DFT results

Formula	Space group	Case	measured	Functional	Remark	Result
Pt2AuCu	P4mm	-	-	r2SCAN meta-GGA	-	enthalpy of formation -0.1 eV per atom
ilmenite-type TiSnO3	-	-	-	DFT (PBEsol)	-	frequency of the lowest Γ-point optical mode (negative values denote imaginary frequencies) 82.40 cm⁻¹; κph(300 K) perpendicular to the c axis 10.48 W/m-K; κL,c(300 K) 1.336 W/m-K
AgKRbAs	P21/m	-	-	DFT-LDA	-	enthalpy of formation -0.4 eV per atom
Pd2Si	P4/nmm	-	Pd2Si (P-62m): volume = 13.94 Å³/atom (diffraction)	BEEF-vdW	-	mean atomic volume 15 Å³ per atom
Pt2Zr	I4/mmm	-	-	MS-B86bl	-	enthalpy of formation -1.0 eV per atom
SnPbK2As2	P3m1	-	-	HSE12s	-	theoretical energy band gap 0.6 eV
C2H3AuClN	P21/m	-	-	optB86b-vdW	doubtful: it includes the strain energy of another functional's geometry	enthalpy of formation -0.1 eV per atom
SnGaPt10	P-1	-	-	PET-OMat-S (machine-learned potential)	-	bulk modulus B 215 GPa
MoZrSe3Te	P3m1	(0001) biaxial strain, ε = +1%	-	HSE03	-	average DOS within approximately ±0.2 eV of the Fermi level 0.240 states/eV per atom
BiLuO3	R-3	under 8 GPa pressure	-	DFT (PBEsol)	-	mean atomic volume 14 Å³ per atom
TiIrPtFe	Pmmm	-	-	optB88-vdW	-	net spin moment 0.5 μ_B/atom
GaInAs2	Cm	(001) biaxial strain, ε = +0.75%	-	MACE-MPA-0 (machine-learned potential)	without LO-TO splitting	highest optical phonon frequency at Γ 233 cm⁻¹
Rh2LiSi	Immm	-	-	HSE06 hybrid DFT	-	theoretical energy band gap 0.0 eV
AuNiZn4	P4/mmm	lattice parameters set to Pt4NiAu values	-	DFT (PBEsol)	-	mean nearest-neighbour distance 2.646 Å; avg. NN distance at the Zn site (12 neighbors) 2.759 Å
AlCuAg	P-3m1	lattice parameters set to PtCuAl values	-	r2SCAN meta-GGA	-	mean nearest-neighbour distance 2.588 Å; avg. NN distance at the Ag site (14 neighbors) 2.781 Å
In5AuSc	P4/mmm	-	-	PET-OMAD-S (machine-learned potential)	-	modulus of rigidity (Hill average) 12.20 GPa; E_Hill 34.47 GPa; elastic constant C11 83.76 GPa; elastic constant C12 49.15 GPa; elastic constant C13 60.08 GPa; elastic constant C33 82.76 GPa